Calculated properties

Calculations on Fe_Mo in MoTaTe4 (space group P-6m2) (1/4 substitution) with rev-vdW-DF2 yield a unit cell dimension a of 3.615 Å, a c of 13.69 Å, an average nearest-neighbor distance at the 6-coordinate dopant site of 2.652 Å and a ΔV/V (per-atom volumes) of -1.008 %. With rev-vdW-DF2, we obtain for TaTe4W (space group P-6m2) a unit cell dimension a of 3.603 Å and a c of 13.98 Å. When SrI2 (Pnma) is measured, a = 12.328, b = 4.92, c = 8.384 Å (diffraction, on the paper's own axes). When SrI2 (Pbca) is measured, the density is 4.55 g/cm³. Calculations on SrI2 (space group Pnma) with PBE yield a unit cell dimension a of 12.57 Å, a lattice parameter b of 5.035 Å, a c of 8.513 Å, a theoretical density of 4.208 g/cm³, an avg. NN distance r_NN of 3.357 Å and a minimum nearest-neighbour distance of 3.331 Å. Calculations on Pb_Ag (11-fold site) in Ag2CuSn (space group P2_1/m) (-1.2% biaxial strain in the (001) plane (indexed on the ordered cell), 12.5% Pb doping) with PBE yield a unit cell dimension a of 4.900 Å, a lattice parameter b of 4.604 Å, a c of 6.742 Å, an average nearest-neighbor distance at the 11-coordinate dopant site of 3.110 Å and a ΔV/V (per-atom volumes) of 6.571 %. In experiments on TiO2 (rutile, P42/mnm), the density is 4.23 g/cm³ (from specific gravity). With PBE, we obtain for TiO2 (space group Pnma) a unit cell dimension a of 5.979 Å, a lattice parameter b of 3.772 Å, a c of 9.052 Å, a theoretical density of 2.598 g/cm³, an avg. NN distance r_NN of 1.841 Å and a minimum nearest-neighbour distance of 1.785 Å. With PBEsol, we obtain for Sb substituting for Ge in Sn2GeSi (space group Pmm2) (12.5% Sb) a unit cell dimension a of 4.321 Å, a lattice parameter b of 4.285 Å, a c of 6.070 Å, an average nearest-neighbor distance at the 4-coordinate dopant site of 2.760 Å and a ΔV/V (per-atom volumes) of 1.810 %. Measurements on CdHf2 (I4/mmm) find a = 3.27, c = 11.88 Å (MoSi2 type). Calculations on CdHf2 (space group I4/mmm) with PBE yield a unit cell dimension a of 3.099 Å, a c of 13.74 Å, a theoretical density of 11.81 g/cm³, an avg. NN distance r_NN of 3.077 Å and a minimum nearest-neighbour distance of 3.066 Å. With PBEsol, we obtain for ordered ZnS0.5Se0.5 (space group P3m1) a unit cell dimension a of 3.882 Å and a c of 12.75 Å. With r2SCAN, we obtain for N5Sc4Y (space group I4/mmm) a unit cell dimension a of 3.254 Å and a c of 22.88 Å. Calculations on Sr_Na in BaH3NaPd (space group P6_3/mmc) (1/6 substitution) with PBE yield a unit cell dimension a of 6.046 Å, a c of 6.399 Å, an average nearest-neighbor distance at the 6-coordinate dopant site of 2.579 Å and a ΔV/V (per-atom volumes) of 1.789 %. Calculations on Ge_Ga (site 2 of 2) in AlGa2N3 (space group R3) (1/16 substitution) with PBE yield a unit cell dimension a of 5.532 Å, a c of 15.60 Å, an average nearest-neighbor distance at the 4-coordinate dopant site of 1.934 Å and a ΔV/V (per-atom volumes) of 0.861 %. With PBEsol, we obtain for Nb_Zr in Co2Si2Zr (space group I4/mmm) (1/5 substitution) a unit cell dimension a of 3.683 Å, a c of 9.594 Å, an average nearest-neighbor distance at the 16-coordinate dopant site of 2.931 Å and a ΔV/V (per-atom volumes) of -1.069 %. With PBE, we obtain for In_Sr in CoH6Sr2 (space group Fm-3m) (1/8 substitution) a unit cell dimension a of 7.474 Å, an average nearest-neighbor distance at the 12-coordinate dopant site of 2.772 Å and a ΔV/V (per-atom volumes) of 1.728 %. Calculations on CGeSi2 (space group Pmn2_1) with PBEsol yield a unit cell dimension a of 3.380 Å, a lattice parameter b of 7.178 Å and a c of 4.877 Å. With PBE+D3(BJ), we obtain for Cl substituting for S (site 2 of 7) in W4S7Se (space group P3m1) (3.57% Cl) a unit cell dimension a of 3.167 Å, a c of 24.47 Å, an average nearest-neighbor distance at the 3-coordinate dopant site of 2.525 Å and a ΔV/V (per-atom volumes) of 0.003 %. Experimentally, AuCeSb2 (P4/nmm) has a = 4.395, c = 10.318 Å (tetragonal, high-temperature parent phase, 7 K, synchrotron powder XRD). With PBEsol, we obtain for AuCeSb2 (space group P4/nmm) a unit cell dimension a of 4.401 Å, a c of 9.838 Å, a theoretical density of 10.12 g/cm³, an avg. NN distance r_NN of 3.004 Å and a minimum nearest-neighbour distance of 2.862 Å. Calculations on Mo3SSe5 (space group Cm) with PBE+D3(BJ) yield a unit cell dimension a of 12.73 Å, a lattice parameter b of 3.261 Å, a c of 9.823 Å, a theoretical density of 6.830 g/cm³, an avg. NN distance r_NN of 2.482 Å and a conventional-cell β of 121.5 °. With PBEsol, we obtain for AsLiSe2 (space group C2/m) a unit cell dimension a of 7.696 Å, a lattice parameter b of 7.682 Å and a c of 5.567 Å. Calculations on Al2Mg (space group Cmcm) with PBE yield a unit cell dimension a of 4.158 Å, a lattice parameter b of 12.55 Å and a c of 4.223 Å. Calculations on B substituting for C (next to 6 Ti) in TiVRuC (space group P-3m1) (1 in 8) with PBEsol yield a unit cell dimension a of 2.895 Å, a c of 12.95 Å, an average nearest-neighbor distance at the 6-coordinate dopant site of 2.123 Å and a ΔV/V (per-atom volumes) of 0.580 %. Calculations on Ga_Zn in Al5Zn2 (space group C2/m) (1/10 substitution) with PBE yield a unit cell dimension a of 9.610 Å, a lattice parameter b of 2.869 Å, a c of 8.351 Å, an average nearest-neighbor distance at the 12-coordinate dopant site of 2.869 Å and a ΔV/V (per-atom volumes) of 0.430 %. With PBEsol, we obtain for ZrTiSiGe (space group P21/m) a unit cell dimension a of 5.201 Å, a lattice parameter b of 3.703 Å, a c of 7.291 Å, a theoretical density of 6.062 g/cm³, an avg. NN distance r_NN of 2.558 Å and a conventional-cell β of 110.7 °. With r2SCAN, we obtain for ordered GaAs0.75Sb0.25 (space group R3m) a unit cell dimension a of 4.095 Å and a c of 40.11 Å. With PBEsol, we obtain for As_Si in AlCoMnSi (space group F-43m) (1/8 substitution) a unit cell dimension a of 5.611 Å, an average nearest-neighbor distance at the 8-coordinate dopant site of 2.429 Å and a ΔV/V (per-atom volumes) of 0.643 %. With PBEsol, we obtain for FeHf2NiO6 (space group R3) a unit cell dimension a of 5.305 Å and a c of 13.77 Å. With PBEsol, we obtain for a (100)-oriented slab of NiTh (approximately 14 Å thick) a unit cell dimension a of 4.166 Å, a lattice parameter b of 5.686 Å, an avg. NN distance r_NN of 2.699 Å and a thickness d from the bottommost to the topmost atom of 12.63 Å. Calculations on Fe_Co (site 1 of 3) in Al6Co5Ru (space group P4/mmm) (1/10 substitution) with PBE yield a unit cell dimension a of 4.079 Å, a c of 8.633 Å, an average nearest-neighbor distance at the 8-coordinate dopant site of 2.473 Å and a ΔV/V (per-atom volumes) of 0.086 %. Calculations on BaMn2P2 (space group I4/mmm) with PBEsol yield a unit cell dimension a of 3.764 Å, a c of 12.64 Å, a theoretical density of 5.734 g/cm³, an avg. NN distance r_NN of 2.455 Å and a minimum nearest-neighbour distance of 2.246 Å. With PBE+D3(BJ), we obtain for Sb_S (site 2 of 7) in ordered W0.5Mo0.5S1.75Se0.25 (space group P3m1) (1/28 substitution) a unit cell dimension a of 3.171 Å, a c of 24.57 Å, an average nearest-neighbor distance at the 3-coordinate dopant site of 2.762 Å and a ΔV/V (per-atom volumes) of 1.198 %. With PBEsol, we obtain for N3Sc2Y (space group Immm) a unit cell dimension a of 3.247 Å, a lattice parameter b of 4.625 Å, a c of 9.766 Å, a theoretical density of 5.001 g/cm³, an avg. NN distance r_NN of 2.253 Å and a minimum nearest-neighbour distance of 2.224 Å. Calculations on B substituting for C (next to 3 Si and 1 Sn) in GeSi2C2Sn (space group P3m1) (1 in 8) with r2SCAN yield a unit cell dimension a of 3.501 Å, a c of 8.878 Å, an average nearest-neighbor distance at the 4-coordinate dopant site of 2.140 Å and a ΔV/V (per-atom volumes) of 0.973 %. With PBE, we obtain for ordered In0.4Al0.6Sb (space group Cm) a unit cell dimension a of 7.823 Å, a lattice parameter b of 4.518 Å and a c of 18.62 Å.